Li2Ge4O9 (Pca21): theory against experiment

Volume
- lab: 11.36 Å³/atom (150 K, diffraction)
- lab: 11.36 Å³/atom (298 K, diffraction)
- calculated, SevenNet-0 (machine-learned potential): 11.92 Å³/atom
- calculated, r²SCAN: 11.44 Å³/atom
- calculated, HISS: 11.37 Å³/atom
- calculated, HSE: 11.53 Å³/atom
- calculated, GGA-PBEsol: 11.49 Å³/atom